| crystal | space group | experiment | functional | mean atomic volume [Å^3/atom] |
|---|---|---|---|---|
| IrRh₅Mo₂ | Amm2, #38 | - | r2SCAN | 14.1 |
| NiGdBC | P4/nmm, #129 | - | r2SCAN | 12.3 |
| WRuIr2 | Ama2 | - | r2SCAN | 14.3 |
| Bi₂Rh₃Te₂ | P2₁/c, #14 | - | r2SCAN | 22.8 |
| Sn₃Pd₄MgBa₂ | P-4m2, #115 | - | r2SCAN | 24.3 |
| SnYLa₂N | P4/mmm, #123 | - | r2SCAN+rVV10 | 25.0 |
| PuLiCsBr₅ | C2/c, #15 | - | r2SCAN+rVV10 | 36.8 |
| KGeH2F8 | P-1 | - | r2SCAN | 13.3 |
| Ba6Y3Cu9O20 | Pmmm | - | r2SCAN | 13.7 |
| CsLaFe4P4 | P4/mmm | - | r2SCAN | 19.3 |
| GeTe₂O₆ | P2₁/c, #14 | volume = 14.81 Å³/atom (293 K, diffraction) | r2SCAN | 15.3 |
| La₄SrSe₅ | C2/m, #12 | - | r2SCAN+rVV10 | 28.4 |